Simulation summary

optPBE-vdW predicts that HfO2 (Pca21) (+0.5% uniaxial strain along [100]) has a cell volume per atom of 11 Å3/atom. When unstrained HfO2 (P21/c) is measured, the volume is 11.53 Å³/atom (diffraction).
DFT-LDA predicts that rhombohedral ordered Ca₂AsBr₀.₅I₀.₅ (R-3m) has a cell volume per atom of 27 Å3/atom.
PET-OMat-S+D3(BJ) (machine-learned potential) predicts that tetragonal cesium barium antimonide (CsBaSb) (P4/nmm) has a cell volume per atom of 51 Å3/atom.
PET-MAD-S 1.6 (machine-learned potential) predicts that Cd2CuInS4 (I-42m) has a cell volume per atom of 23 Å3/atom.
HSE gives rhombohedral ordered Cd₀.₂Zn₀.₈O (R3m) ((0001) plane strained biaxially by +1%) a cell volume per atom of 13 Å3/atom.
GGA-PBEsol gives orthorhombic Co-Cu compound CoCu (Amm2) a cell volume per atom of 11 Å3/atom.
optB86b-vdW predicts that tetragonal Sc-Zn-In compound ScZn₂In (P4/mmm) has a cell volume per atom of 18 Å3/atom.
HSE gives tetragonal Ti-Nb-Mo-Zn compound TiNbMoZn (P4mm) a cell volume per atom of 16 Å3/atom.
GGA-PBEsol predicts that orthorhombic Ge₇C₃ (Imm2) has a cell volume per atom of 16 Å3/atom.
GGA-PBEsol predicts that monoclinic Au-Sn compound Au₅Sn (C2) has a cell volume per atom of 18 Å3/atom. Experiment gives Au5Sn (R32) a volume of 17.88 Å³/atom (diffraction).
optB88-vdW gives tetragonal Pt-Cu compound PtCu (P4/nmm) a cell volume per atom of 14 Å3/atom.
r²SCAN gives monoclinic ordered Mo₀.₂₅W₀.₇₅O₃ (Pm) ((001) plane strained biaxially by +1.6%) a cell volume per atom of 14 Å3/atom.
DFT-LDA gives tetragonal ordered Ca₀.₂₅Sr₀.₇₅S (P4/mmm) ((100) plane strained biaxially by -1.5%) a cell volume per atom of 24 Å3/atom.
r²SCAN gives beta-molybdenum diboride a cell volume per atom of 9 Å3/atom. In experiments on MoB2 (P6/mmm), the volume is 8.27 Å³/atom (diffraction).
MS-PBEl predicts that trigonal ordered Sn₀.₁₂₅Si₀.₃₇₅Ge₀.₅ (P3m1) (under 1.5 GPa pressure) has a cell volume per atom of 23 Å3/atom.
r²SCAN gives monoclinic ordered YAl₀.₅In₀.₅O₃ (Cm) ((100) plane strained biaxially by -2%) a cell volume per atom of 13 Å3/atom.